Computed values

scheelite-type PbWO4 (space group I41/a)
functional: HSE06@PBE
calculated VBM–CBM gap: 4.4 eV
experiment: optical gap 4.3 eV (exciton peak from polarized reflectivity)

Cs2PbSnBrCl5 (space group P4/mmm)
functional: DFT-PBEsol
density: 4.001 g/cm^3
mean nearest-neighbour distance: 3.010 angstrom
a-axis lattice constant: 7.852 angstrom
unit-cell edge length c: 5.714 angstrom
mean nearest-neighbour (NN) distance of bromine for a coordination number of 2: 2.857 angstrom
mean nearest-neighbour (NN) distance of chlorine for a coordination number of 2: 2.792 angstrom

Sn5SiGe6 (space group P3m1), neutral Ge vacancy (site 4 of 6), 36-atom cell
functional: DFT-PBEsol
average nearest-neighbor outward relaxation at the defect site: -0.512 angstrom
maximum host-atom displacement Δr_max: 0.715 angstrom

ordered Cd0.75Zn0.25Te0.5Se0.5 (space group Cmm2), Te_Zn⁰ defect, 32-atom simulation cell
functional: DFT-PBE
remark: doubtful
total magnetization of the cell: 2 μB